* InCu3O2 (space group R-3m), +2.4% (0001) biaxial strain: CHGNet 0.3.0 (machine-learned potential) (remark: without LO-TO splitting) highest optical phonon frequency at Γ 525 cm⁻¹
* ScAlP2 (space group P3m1): GGA-PBE (remark: without LO-TO splitting) highest optical phonon frequency at Γ 380 cm⁻¹
* ScInAlN3 (space group P-3m1): GGA-PBE (remark: without LO-TO splitting) highest optical phonon frequency at Γ 675 cm⁻¹
* In2GaSb3 (space group P3m1): PET-OMAD-S (machine-learned potential) (remark: without LO-TO splitting) highest optical phonon frequency at Γ 201 cm⁻¹
* TiSi (space group Cmmm), -2.4% strain applied along the [001] axis: MACE-MPA-0 (machine-learned potential) (remark: without LO-TO splitting) highest optical phonon frequency at Γ 392 cm⁻¹
* YbS (space group Fm-3m), same cell size and shape as YbSe: LDA (remark: without LO-TO splitting) highest optical phonon frequency at Γ 188 cm⁻¹; vs experiment: unstrained YbS (Fm-3m): zone-centre TO phonon 203 cm⁻¹ (77 K, IR)
* monoclinic GaAlO3, +3.6% (010) biaxial strain: MACE-MPA-0+D3(BJ) (machine-learned potential) (remark: without LO-TO splitting) highest optical phonon frequency at Γ 727 cm⁻¹
* half-Heusler MgAuSn, external pressure of 1.5 GPa: PET-MAD-S 1.6 (machine-learned potential) (remark: without LO-TO splitting) highest optical phonon frequency at Γ 222 cm⁻¹
* Na2InBC2 (space group P-6m2): PET-MAD-S 1.6 (machine-learned potential) (remark: without LO-TO splitting) highest optical phonon frequency at Γ 829 cm⁻¹
* GeSiO4 (space group Cmmm), +1% strain applied along the [010] axis: GGA-PBEsol (remark: without LO-TO splitting) highest optical phonon frequency at Γ 860 cm⁻¹
* KBiTi2O6 (space group I-42m): GGA-PBEsol (remark: without LO-TO splitting) highest optical phonon frequency at Γ 782 cm⁻¹
* moncheite (PtTe2): PBE+D3(BJ) (remark: without LO-TO splitting) highest optical phonon frequency at Γ 170 cm⁻¹
* fluorite-type BaF2: GGA-PBEsol (remark: without LO-TO splitting) highest optical phonon frequency at Γ 248 cm⁻¹; vs experiment: highest zone-centre phonon 240.9 cm⁻¹ (fluorite, single crystal, 300 K, Raman spectroscopy)
* AlB2-type HfB2, +1.6% strain applied along the [0001] axis: GGA-PBEsol (remark: without LO-TO splitting) highest optical phonon frequency at Γ 838 cm⁻¹
* WMoSe4, 2D form, uniaxially strained in-plane by +2.25%, normal to a shortest lattice vector, remaining dimensions unchanged: GGA-PBE (remark: without LO-TO splitting) highest optical phonon frequency at Γ 329 cm⁻¹
* AgCuCl2 (space group P3m1), +1.2% biaxial strain in the (0001) plane: AM05 (remark: without LO-TO splitting) highest optical phonon frequency at Γ 242 cm⁻¹